Computed values

At the r2SCAN level, ZrRhAl5 (space group P4/mmm) shows a lattice constant a of 4.174 Å, a lattice constant c of 6.754 Å, a density of 4.643 g/cm³, a mean distance to the nearest neighbour of 2.609 Å, a shortest distance from Al to its first shell of neighbours of 2.494 Å and a longest distance from Al to its first shell of neighbours of 2.952 Å.
According to HSE06, AgCuAl<sub>2</sub>S<sub>4</sub> (space group I-42m) (at 15 GPa) has a lattice constant a of 5.064 Å, a lattice constant c of 10.78 Å, a density of 4.250 g/cm³, a mean distance to the nearest neighbour of 2.217 Å, a shortest distance from Cu to its first shell of neighbours of 2.207 Å and a longest distance from Cu to its first shell of neighbours of 2.207 Å.
At the r2SCAN level, BaZrPd2Sb2 (space group P-3m1) (-1.5% biaxial strain in the (0001) plane) shows a lattice constant a of 4.512 Å, a lattice constant c of 8.358 Å, a density of 7.717 g/cm³, a mean distance to the nearest neighbour of 2.852 Å, a shortest distance from Sb to its first shell of neighbours of 2.689 Å and a longest distance from Sb to its first shell of neighbours of 3.494 Å.
At the r2SCAN level, orthorhombic Ta<sub>3</sub>N<sub>5</sub> (-1.5% uniaxial strain along [001]) shows a lattice constant a of 3.900 Å, a lattice constant b of 10.30 Å, a lattice constant c of 10.15 Å, a density of 9.979 g/cm³, a mean distance to the nearest neighbour of 1.998 Å and a shortest distance from N to its first shell of neighbours of 1.950 Å. When Ta3N5 (Cmcm) is measured, a = 3.893, b = 10.264, c = 10.264 Å (diffraction, on the paper's own axes). When unstrained Ta3N5 (Cmcm) is measured, the density is 9.85 g/cm³.
At the r2SCAN+D3(BJ) level, Zr3S2Se2Te2 (space group P-3m1) (-1% biaxial strain in the (0001) plane) shows a lattice constant a of 3.770 Å, a lattice constant c of 18.97 Å, a density of 5.342 g/cm³, a mean distance to the nearest neighbour of 2.673 Å, a shortest distance from S to its first shell of neighbours of 2.543 Å and a longest distance from S to its first shell of neighbours of 2.543 Å.
At the r2SCAN level, Pd<sub>2</sub>Al (space group P6<sub>3</sub>/mmc) shows a lattice constant a of 4.281 Å, a lattice constant c of 5.476 Å, a density of 9.163 g/cm³ and a mean distance to the nearest neighbour of 2.561 Å. Experiment gives Pd2Al (Pnma) a density of 9.339 g/cm³ (X-ray).
At the HSE06 level, Zr<sub>3</sub>TiO<sub>8</sub> (space group P-43m) shows a lattice constant a of 5.063 Å, a density of 5.751 g/cm³ and a mean distance to the nearest neighbour of 1.994 Å.
At the rev-vdW-DF2 level, RbMnBi (space group P4/nmm) shows a lattice constant a of 4.729 Å, a lattice constant c of 8.625 Å, a density of 6.015 g/cm³ and a mean distance to the nearest neighbour of 3.106 Å. Experiment gives RbMnBi (P4/nmm) a = 4.785 Å (powder, 4.2 K, neutron diffraction).
At the r2SCAN level, SrPtGa<sub>2</sub>Si (space group I4mm) (at 2.5 GPa) shows a lattice constant a of 4.266 Å, a lattice constant c of 10.58 Å, a density of 7.767 g/cm³, a mean distance to the nearest neighbour of 2.595 Å, a shortest distance from Si to its first shell of neighbours of 2.374 Å and a longest distance from Si to its first shell of neighbours of 2.649 Å.
At the r2SCAN level, MoTa<sub>2</sub>Nb<sub>4</sub> (space group C2/m) (at 6 GPa) shows a lattice constant a of 10.25 Å, a lattice constant b of 3.240 Å, a lattice constant c of 7.315 Å, a density of 11.48 g/cm³, a mean distance to the nearest neighbour of 2.753 Å and a shortest distance from Ta to its first shell of neighbours of 2.739 Å.
According to PBEsol, InAlS3 (space group P63/mmc) has a lattice constant a of 3.937 Å, a lattice constant c of 15.21 Å, a density of 3.872 g/cm³, a mean distance to the nearest neighbour of 2.415 Å, a shortest distance from S to its first shell of neighbours of 2.273 Å and a longest distance from S to its first shell of neighbours of 2.649 Å.
According to r2SCAN, Zr4AsSe5 (space group C2/m) (+2.4% biaxial strain in the (001) plane) has a lattice constant a of 16.98 Å, a lattice constant b of 3.908 Å, a lattice constant c of 7.583 Å, a density of 5.641 g/cm³, a mean distance to the nearest neighbour of 2.711 Å and a shortest distance from Zr to its first shell of neighbours of 2.669 Å.
At the r2SCAN level, Nb11Mo (space group Cmmm) shows a lattice constant a of 4.642 Å, a lattice constant b of 13.99 Å, a lattice constant c of 6.571 Å, a density of 8.698 g/cm³ and a mean distance to the nearest neighbour of 2.824 Å.
At the r2SCAN level, HfTi2Se6 (space group C2/m) (-0.8% biaxial strain in the (001) plane) shows a lattice constant a of 12.53 Å, a lattice constant b of 4.851 Å, a lattice constant c of 8.323 Å, a density of 5.722 g/cm³, a mean distance to the nearest neighbour of 2.540 Å and a shortest distance from Ti to its first shell of neighbours of 2.524 Å.
At the PBEsol level, TaNb<sub>3</sub>C<sub>4</sub> (space group P2<sub>1</sub>/m) (at 3 GPa) shows a lattice constant a of 6.268 Å, a lattice constant b of 4.441 Å, a lattice constant c of 7.002 Å, a density of 9.671 g/cm³, a mean distance to the nearest neighbour of 2.205 Å and a mean distance from the C site to its 6 nearest neighbours of 2.217 Å.
According to r2SCAN, InAl<sub>2</sub>B<sub>2</sub>BiSb<sub>4</sub> (space group Imm2) has a lattice constant a of 4.123 Å, a lattice constant b of 21.45 Å, a lattice constant c of 5.837 Å, a density of 5.704 g/cm³, a mean distance to the nearest neighbour of 2.467 Å and a shortest distance from Bi to its first shell of neighbours of 2.699 Å.
At the PBEsol level, Ti2MoWAg6Al6 (space group Fmmm) (+1.2% uniaxial strain along [010]) shows a lattice constant a of 7.996 Å, a lattice constant b of 8.310 Å, a lattice constant c of 15.38 Å, a density of 7.702 g/cm³, a mean distance to the nearest neighbour of 2.739 Å and a shortest distance from Al to its first shell of neighbours of 2.691 Å.
According to HSE06+D3, C<sub>2</sub>H<sub>8</sub>MgN<sub>2</sub>O<sub>4</sub>Te<sub>2</sub> (space group P2<sub>1</sub>/c) (at 8 GPa) has a lattice constant a of 7.458 Å, a lattice constant b of 9.350 Å, a lattice constant c of 6.013 Å, a density of 3.298 g/cm³, a mean distance to the nearest neighbour of 1.176 Å and a mean distance from the Te site to its first shell of neighbours of 1.982 Å.
At the PBEsol level, PtPd<sub>2</sub>Cu<sub>6</sub> (space group C2/m) shows a lattice constant a of 8.252 Å, a lattice constant b of 3.720 Å, a lattice constant c of 7.786 Å, a density of 11.59 g/cm³, a mean distance to the nearest neighbour of 2.563 Å and a β of the conventional cell of 108.9 °.
At the r2SCAN level, Ga (space group R-3m) (-2.25% biaxial strain in the (0001) plane) shows a lattice constant a of 6.839 Å, a lattice constant c of 18.57 Å, a density of 5.540 g/cm³, a mean distance to the nearest neighbour of 2.498 Å, a shortest distance from Ga to its first shell of neighbours of 2.400 Å and a longest distance from Ga to its first shell of neighbours of 2.665 Å. In the lab, unstrained Ga (alpha (A11), Cmce) shows a density of 5.91 g/cm³.
At the PBEsol level, UPd2Al3 (space group P6/mmm) (remark: not the ground state) shows a lattice constant a of 5.315 Å, a lattice constant c of 4.185 Å, a density of 8.626 g/cm³ and a mean distance to the nearest neighbour of 2.674 Å. Experiment gives it a = 5.369, c = 4.19 Å (295 K, neutron powder diffraction).
At the PBEsol level, AgMnInTe<sub>3</sub> (space group Cm) (spins parallel) shows a lattice constant a of 14.80 Å, a lattice constant b of 4.518 Å, a lattice constant c of 6.314 Å, a density of 5.739 g/cm³ and a mean distance to the nearest neighbour of 2.695 Å.
At the r2SCAN level, Al<sub>2</sub>Ti<sub>2</sub>O<sub>7</sub> (space group C2/c) (+2.25% uniaxial strain along [001]) shows a lattice constant a of 7.049 Å, a lattice constant b of 7.791 Å, a lattice constant c of 10.50 Å, a density of 3.250 g/cm³, a mean distance to the nearest neighbour of 1.789 Å and a shortest distance from O to its first shell of neighbours of 1.760 Å.
According to PBEsol, Fe4Co2PdNi (space group P4mm) (at 4 GPa) has a lattice constant a of 2.652 Å, a lattice constant c of 12.87 Å, a density of 9.292 g/cm³, a mean distance to the nearest neighbour of 2.441 Å, a shortest distance from Fe to its first shell of neighbours of 2.373 Å and a longest distance from Fe to its first shell of neighbours of 3.004 Å.
According to r2SCAN, Si<sub>7</sub>Ge<sub>2</sub>Sn<sub>5</sub> (space group R3m) (at 1 GPa) has a lattice constant a of 4.140 Å, a lattice constant c of 71.02 Å, a density of 4.421 g/cm³, a mean distance to the nearest neighbour of 2.467 Å, a shortest distance from Si to its first shell of neighbours of 2.335 Å and a longest distance from Si to its first shell of neighbours of 2.585 Å.
At the r2SCAN level, Co3PtCu4 (space group P2/m) (-0.8% biaxial strain in the (001) plane) shows a lattice constant a of 5.241 Å, a lattice constant b of 2.600 Å, a lattice constant c of 7.009 Å, a density of 10.89 g/cm³, a mean distance to the nearest neighbour of 2.497 Å and a shortest distance from Pt to its first shell of neighbours of 2.581 Å.
According to r2SCAN+D3(BJ), C<sub>26</sub>H<sub>12</sub>Br<sub>4</sub>GaS<sub>14</sub> (space group P2<sub>1</sub>/m) (+0.8% biaxial strain in the (001) plane) has a lattice constant a of 7.056 Å, a lattice constant b of 35.62 Å, a lattice constant c of 7.600 Å, a density of 2.114 g/cm³, a mean distance to the nearest neighbour of 1.425 Å and a shortest distance from Br to its first shell of neighbours of 2.332 Å. When C26H12Br4GaS14 (P21/m) is measured, a = 7.073, b = 35.602, c = 7.661 Å (single crystal, 298.1 K, single-crystal X-ray diffraction, on the paper's own axes).
At the r2SCAN level, Co<sub>3</sub>Pt<sub>2</sub>PdNi<sub>2</sub> (space group Pmmm) shows a lattice constant a of 3.649 Å, a lattice constant b of 3.690 Å, a lattice constant c of 7.513 Å, a density of 12.98 g/cm³, a mean distance to the nearest neighbour of 2.566 Å and a shortest distance from Pt to its first shell of neighbours of 2.557 Å.
At the HSE06 level, BaAg<sub>2</sub>GeS<sub>3</sub>Se (space group P2<sub>1</sub>) (-2% biaxial strain in the (100) plane) shows a lattice constant a of 7.367 Å, a lattice constant b of 6.671 Å, a lattice constant c of 8.018 Å, a density of 5.064 g/cm³, a mean distance to the nearest neighbour of 2.415 Å and a shortest distance from Se to its first shell of neighbours of 2.351 Å.
According to r2SCAN, Mn<sub>2</sub>CoPt<sub>2</sub>Ni<sub>3</sub> (space group Amm2) has a lattice constant a of 3.730 Å, a lattice constant b of 7.453 Å, a lattice constant c of 7.355 Å, a density of 11.94 g/cm³ and a mean distance to the nearest neighbour of 2.541 Å.
At the r2SCAN level, Mg<sub>4</sub>Zn<sub>3</sub>O<sub>7</sub> (space group R-3m) (-1% biaxial strain in the (0001) plane) shows a lattice constant a of 2.963 Å, a lattice constant c of 51.55 Å, a density of 5.151 g/cm³, a mean distance to the nearest neighbour of 2.096 Å, a shortest distance from Zn to its first shell of neighbours of 2.123 Å and a longest distance from Zn to its first shell of neighbours of 2.131 Å.
According to r2SCAN, WAl<sub>8</sub> (space group I4/mmm) (+2% biaxial strain in the (001) plane) has a lattice constant a of 8.867 Å, a lattice constant c of 3.642 Å, a density of 4.637 g/cm³, a mean distance to the nearest neighbour of 2.726 Å, a shortest distance from W to its first shell of neighbours of 2.718 Å and a longest distance from W to its first shell of neighbours of 2.888 Å.